First-principles data

compound, space group, case, theory, remark, result, measured
HfAg5, P4/mmm, +2% biaxial strain in the (001) plane, r²SCAN, -, volume 18.1 Å3/atom, -
rhombohedral NaYIn2Br6, "R3, rhombohedral", +5.4% shear strain between [0001] and [11-20], HISS, -, theoretical bandgap energy 4.50 eV, -
Au2CaSnSe2Te2, C2, -, GGA-PBEsol, -, average electron effective mass 0.25 m0, -
trigonal KNaZn2P2, "P-3m1, trigonal", -, MN15-L, doubtful, average electron effective mass 0.67 m0, -
trigonal ordered HgS0.8Te0.2, "P3m1, trigonal", -, LDA, doubtful: it includes the strain energy of another functional's geometry, E_form -0.21 eV per atom, -
PtAg, Fddd, -, EAM (force field), -, max. Γ phonon freq. (computed cell) 203.7 1/cm, -
monoclinic ordered CdS0.75Se0.25, "Cm, monoclinic", -, GGA-PBEsol, -, volume 25.5 Å3/atom, -
Ni3Sn, I4/mmm, -2% biaxial strain in the (110) plane, WC, -, theoretical bandgap energy 0.00 eV, "unstrained Ni3Sn (P63/mmc): band gap 0 eV (metallic, no gap)"
rhombohedral CsBa2O6At, "R-3, rhombohedral", -, HSE06, -, E_form -1.58 eV per atom, -
trigonal B2Al4Sb5As, "P3m1, trigonal", -, HSE06, -, bulk elastic modulus 68 GPa, -
Ga2B2AsPSb2, C2, -, B3PW91, -, volume 19.6 Å3/atom, -
monoclinic ZnWO4, "P2/c, monoclinic", "+2% uniaxial strain along [010], other dimensions held", HSE06, -, lowest q = 0 optical phonon frequency ν_opt (minus sign if imaginary) 77.34 1/cm, -
rhombohedral HfS2, "R-3m, rhombohedral", -, rVV10, doubtful: two programs disagree under rVV10, κL along the c axis at 300 K 2.459 W/(m·K), -
tetragonal BaScSb, "P4/nmm, tetragonal", -, LDA, "doubtful: the average over energy may be far from the value at the Fermi level itself, and can even change the other way", mean density of states in a window of roughly ±0.4 eV centred on EF 1.364 states/eV per atom, -
monoclinic In5P3AsSb, "Cm, monoclinic", +0.75% biaxial strain in the (001) plane, GGA-PBEsol, -, strain energy per atom 0.895 meV atom⁻¹; average in-plane stress (tensile positive) 0.690 GPa, -
α′-Ag3In, -, +2.25% shear strain between [001] and [110], r²SCAN, without LO-TO splitting, top zone-centre optical mode 149 1/cm, -